First-principles data

Formula, Symmetry, System, Method, Remark, Result, observed
SrZn2Sb2, P-3m1, -, PBE+D3(BJ), -, N(E) within ~0.2 eV of E_F 0.040 states/eV per atom, -
InGaAl6N8, Pm, -1.2% axial strain in the [010] direction, DFT-PBEsol, -, average volume per atom 11.1 Å³ per atom, -
MgCoO2, Pmmm, -, PET-OMat-S (machine-learned potential), -, average volume per atom 9.8 Å³ per atom, -
HfWCo, Fmmm, -1.5% biaxial strain in the (100) plane, DFT-PBE, -, N(E) within ~0.2 eV of E_F 0.815 states/eV per atom, -
ZrWN2, R-3m, -, DFT-r2SCAN, -, crystallographic density D_x 11.43 g cm⁻³; average nearest-neighbor distance ⟨d_NN⟩ 2.213 angstrom; length of lattice vector a 3.184 angstrom; unit-cell edge length c 15.05 angstrom; mean distance between the tungsten site and the 6 closest atoms 2.200 angstrom, -
Hf4TiSe10, -, "nanosheet, +2% in-plane biaxial strain", DFT-PBEsol, -, strain energy per atom 7.700 meV per atom; avg. in-plane σ_2D (tension > 0) 1.591 N/m, -
WRuN2, P3m1, -, DFT-PBEsol, -, N(E) within ~0.2 eV of E_F 0.563 states/eV per atom; modulus of rigidity (Hill average) 85.42 GPa; E_VRH 233.6 GPa; C11 385.3 GPa; C12 169.0 GPa; C13 264.4 GPa, -
ThCr2Si2-type SrPd2Sb2, I4/mmm, -, DFT-PBEsol, -, theoretical VBM–CBM gap 0.00 eV, "band gap = 0 eV (ThCr2Si2 type, a metal, no gap)"
NiO, P4/nmm, cell parameters taken from SnO, DFT (LDA), -, net magnetic moment μ 0.50 μB/atom, -
Pb2GeSiO8, Cmm2, -, DFT-PBEsol, -, heat of formation -1.45 eV atom⁻¹, -
hexagonal-diamond Ge, -, shear strain of +3% between the [1-100] and [0001] directions, GFN1-xTB (tight binding), -, theoretical VBM–CBM gap 0.00 eV, -
zincblende SiC, -, +1.2% axial strain in the [001] direction, DFT-PBEsol, -, strain energy per atom 1.477 meV per atom; uniaxial normal stress (compression negative) 3.892 GPa, -
tetragonal PbTiO3, -, "uniaxial strain ∥ [110]: +4.5%, transverse dimensions constant", DFT-PBE, -, theoretical VBM–CBM gap 1.58 eV, -
CdZnO2, R3m, -, DFT (LDA), -, average volume per atom 13.5 Å³ per atom, -
HfO2, I4_1/amd, cell parameters taken from TiO2, PBE0, -, theoretical minimum direct energy gap 7.144 eV, "unstrained HfO2 (monoclinic, P21/c): smallest direct gap = 5.61 eV (powder, 300 K, diffuse reflectance)"
MgZnSe2, Imma, -, DFT-PBEsol, -, relative energy vs. R-3m ordering -3.245 meV per atom, -
cubic TiC, -, -, DFT (LDA), -, average volume per atom 9.7 Å³ per atom, volume = 10.13 Å³/atom (diffraction)
ZrNCl, -, "nanosheet, uniaxially strained in-plane by +0.75%, normal to a shortest lattice vector", DFT-r2SCAN, -, ionisation energy 6.96 eV, -
Mg2CdZnTe4, P3m1, "ordered, space group P3m1, 30% unlike pairs", DFT (LDA), -, heat of formation -0.59 eV atom⁻¹, -
Ta3Nb5N8, P3m1, -, MACE-MPA-0 (machine-learned potential), -, bulk elastic modulus 405 GPa, -
Cs2SrV4O12, P4/mmm, at 6 GPa, DFT-PBEsol, without LO-TO splitting, ω_max(Γ) 1039 cm-1, -
PbZrO3, Amm2, -, DFT-PBE, -, theoretical minimum direct energy gap 2.903 eV, -
Hf3Si3C4Ge2, P3m1, -, rev-vdW-DF2, -, heat of formation 0.00 eV atom⁻¹, -
ilmenite NaSbO3, R-3, -1% biaxial strain in the (0001) plane, DFT-r2SCAN, -, strain energy per atom 2.740 meV per atom; half-trace of the in-plane stress tensor (compression negative) -3.297 GPa, -
AgInSeS, I2_12_12_1, -, DFT-PBEsol, -, average volume per atom 25.5 Å³ per atom, -
tetragonal BaTiO3, -, -2.4% isotropic strain within the (001) plane, DFT-PBE, without LO-TO splitting, ω_max(Γ) 644 cm-1, "unstrained BaTiO3 (P4mm): highest zone-centre phonon = 519 cm⁻¹ (polycrystal, Raman)"
Sn2HfZrO6, R3m, -, GW (G0W0@PBE), -, theoretical minimum direct energy gap 3.573 eV, -
Sn5SiGe6, P31m, +1% isotropic strain within the (0001) plane, PW91, -, theoretical VBM–CBM gap 0.00 eV, -
NdOCl, Cmme, -, WC, -, net magnetic moment μ 0.00 μB/atom, -
FePtNi6, Fm-3m, -, PET-OMat-S (machine-learned potential), -, average volume per atom 11.6 Å³ per atom, -
Pb4C3Ge, P-4m2, -1.5% isotropic strain within the (001) plane, DFT-PBEsol, -, average volume per atom 21.2 Å³ per atom, -
HfZrTi2O8, C222, +4.5% isotropic strain within the (001) plane, PET-MAD-S 1.6 (machine-learned potential), -, strain energy per atom 29.63 meV per atom; half-trace of the in-plane stress tensor (compression negative) 8.276 GPa, -